DFT results

DFT (PBE) run on Ga2InN3 (space group P-3m1), -2% uniaxial strain along [11-20] finished: average transverse strain = 0.618 %
DFT-LDA run on InGaAlSb3 (space group Cm), started as Cm (form 2) finished: calculated direct gap Eg,dir = 0.388 eV
DFT (PBEsol) run on CsCl-type TiCu finished: magnetization M = 0.4 μ_B/atom
PW91 run on cubic stannous telluride, at 6 GPa finished: cell volume per atom = 30 Å^3/atom; vs experiment: SnTe (Fm-3m) at ambient pressure: volume = 31.11 Å³/atom (diffraction)
DFT (PBEsol) run on AgMn4O8 (space group R-3m), +2.4% uniaxial strain along [11-20], other dimensions held finished: magnetization M = 0.8 μ_B/atom
MACE-MPA-0 (machine-learned potential) run on FeIr2Sn3 (space group Cmmm) finished: K0 = 137 GPa
SCAN run on marcasite iron ditelluride, +2% uniaxial strain along [010] finished: calculated band gap = 0.5 eV; vs experiment: unstrained FeTe2 (marcasite, Pnnm): band gap = 0.92 eV (polycrystal, thermal gap, from data above 600 K)
DFT (PBEsol) run on AgAl (space group P-6m2), +2.4% biaxial strain in the (0001) plane finished: perpendicular strain ε⊥ along the (0001) normal = -1.696 %
DFT (PBEsol) run on PbZrO2Se (space group P4/mmm), at 12 GPa finished: me* = 0.11 m₀
PBE+D3(BJ) run on InBNSb (space group P3m1) finished: E_form = 0.1 eV/atom
DFT (PBEsol) run on Na2LiNi3O6 (space group P-1), -4.5% biaxial strain in the (010) plane, other dimensions held finished: electronic density of states near the Fermi level (within about 0.4 eV) = 0.356 states/eV per atom, near-EF spin polarization = 78.78 %, maximum local spin moment = 0.744 μ_B, strain energy = 40.23 meV per atom, mean in-plane stress σ∥ (positive = tensile) = -17.15 GPa
DFT-LDA run on cubic lead(II) zirconate, started as Pmmm (remark: doubtful: it includes the strain energy of another functional's geometry) finished: relative energy E_rel (reference: Pm-3m structure) = -0.01 meV per atom